With PBE, we obtain for rutile germanium dioxide (100) in P4$_{2}$/mnm (9.0 Å thick) a calculated E$_{g}$ (direct) of 1.922 eV. In experiments on bulk GeO2 (rutile, P42/mnm), the band gap is 4.68 eV (10 K, optical absorption).